First-principles data

formula, symmetry, method, atomic volume [A^3/atom], experiment
monoclinic Te2Br (ditellurium bromide), C2/m, r2SCAN+rVV10, 34.4, Te2Br (Pnma): volume 31.98 Å³/atom (diffraction)